Computed values

According to r2SCAN+rVV10, I-42d SiO2(110) on I4/mmm Sr2ZnN2(110) has a work of separation W_sep of 1.16 J/m^2 and an interfacial dipole energy of 2.10 eV. At the r2SCAN+SOC level, Fe₃Rh₄ (space group I4/mmm) shows a magnetocrystalline anisotropy K of -1.07 MJ/m³ and an E_MAE of -0.21 meV per magnetic atom. At the DFT (r2SCAN) level, CaRhIrGe2 (space group I-4m2) shows a principal EFG component V_zz at the Ir site of 3.04 ×10²¹ V/m², a quadrupole asymmetry parameter for iridium of 0.00, an unsigned quadrupole coupling constant (QCC) of Ir of 59.9 MHz and a highest-frequency Ir NQR line of 30.0 MHz. At the DFT (r2SCAN) level, Ba3SrIr2O9 (space group C2/c) shows an unsigned quadrupole coupling constant (QCC) of Ir of 427 MHz and a highest-frequency Ir NQR line of 214 MHz. At the DFT (r2SCAN) level, FeSbV (space group P-3m1) shows a ⟨q_Bader⟩(V) of 0.88 e, a ⟨q_Bader⟩(Fe) of -0.11 e and a ⟨q_Bader⟩(Sb) of -0.76 e. According to r2SCAN+SOC, Cu₂MnS₈Ti₃ (space group R-3m) has an orbital magnetic moment of manganese with spins along c of 0.002 μB and a Mn orbital moment for magnetization along the a axis of 0.003 μB. At the DFT (r2SCAN) level, La2Fe2B2C (space group C2/m) (remark: The state that began with all its spins parallel has lost its moments, and lies 23 meV per spin above this order in r2SCAN, which is far less than parallel spins do in the model. So its spins don't follow the model, and none of these values can be relied on) shows a maximum magnon propagation speed of 63 km/s and a magnon velocity (minimum) of 19 km/s. According to r2SCAN+rVV10 shifted to the HSE06 gap, Cl₄RbSnTl (space group I4mm) has an E_onset (direct absorption, α = 10/μm) of 2.39 eV. According to DFT (r2SCAN), BaGePt₃Si (space group Cmcm) has a quadrupole asymmetry parameter for germanium of 0.18. According to r2SCAN+rVV10 with HSE06 band edges, SiO₂ (110) (I-42d) covered by hexagonal CdS (11-20) (remark: this method missed its lab check) has a VBO (film relative to the substrate) of 3.47 eV and a CBO (film relative to the substrate) of -2.17 eV. At the DFT (r2SCAN) level, Ba8IrAgAu2 (space group P2/m) shows a K/G of 2.34. According to DFT (r2SCAN), Au₂NSr₆ (space group P2₁/c) has a principal EFG component V_zz at the Au site of 12.5 ×10²¹ V/m², a quadrupole asymmetry parameter for gold of 0.32, an unsigned quadrupole coupling constant (QCC) of Au of 166 MHz and a highest-frequency Au NQR line of 84.3 MHz. At the r2SCAN+rVV10 with HSE06 band edges level, the Cr (100)/PdSe₂ (001) contact (remark: this method failed a lab check: a barrier's change between two metals on one substrate) shows an n-type SBH of 0.39 eV. According to DFT (r2SCAN), Li3Bi3NpS8 (space group R-3m) has a net spin moment of 0.00 Bohr magnetons per atom. At the DFT (r2SCAN) level, NiPtSi₂ (space group P2₁/m) shows a principal EFG component V_zz at the Pt site of 11.7 ×10²¹ V/m² and a quadrupole asymmetry parameter for platinum of 0.27. At the r2SCAN+SOC level, ScNiRhPd (space group Pmmm) shows a Rh orbital moment for magnetization along the a axis of 0.033 μB and a Pd orbital moment for magnetization along the a axis of 0.012 μB. According to G₀W₀@r2SCAN, barium chromate(VI) (BaCrO₄) (space group Pnma) (single point on the r2SCAN geometry) has a calculated VBM–CBM gap of 5.07 eV. When it is measured, the optical gap is 2.63 eV (at an unstated temperature). According to r2SCAN with HSE06 band edges, a hafnium monovacancy (V_Hf) in Hf₃O₈Sr₂ (space group C2/m) (Wyck. 4h, x/a = 0, y/b = 0.26, z/c = 0.5) has a no. of unpaired electrons for defect charge +4 of 2. According to DFT (r2SCAN), the 197Au Mössbauer spectrum of Au₂Hf₂Zn₁₅ (space group R-3m) has an Au Mössbauer ΔE_Q of -0.41 mm/s, a principal EFG component V_zz at the Au site of -3.82 ×10²¹ V/m² and a quadrupole asymmetry parameter for gold of 0.00. At the DFT (r2SCAN) level, Ca4PtGa3 (space group Pmm2) shows a principal EFG component V_zz at the Pt site of -21.2 ×10²¹ V/m² and a quadrupole asymmetry parameter for platinum of 0.86. According to r2SCAN+SOC, CoNiPd₄ (space group C2/m) has an orbital moment of Co with magnetisation in the [1 0 0.83] direction of 0.098 μB, an orbital moment of Ni with magnetisation in the [1 0 0.83] direction of 0.070 μB, an orbital moment of Co with magnetisation in the [0.02 0 1] direction of 0.077 μB and an orbital moment of Ni with magnetisation in the [0.02 0 1] direction of 0.060 μB. According to r2SCAN+rVV10, In₅MgTe₈ (space group C2) has a shear modulus of 5.8 GPa and an elastic modulus of 16.0 GPa. At the r2SCAN+SOC level, n-type carriers in sodium trichloromercurate (NaHgCl₃) (space group Pnma) shows a Seebeck coefficient (1e+21 cm⁻³ doping, 300 K) of -19 μV/K. At the DFT (r2SCAN) level, Ba₂LaO₆Re (space group Fm-3m) shows a Weiss temperature of 162 K.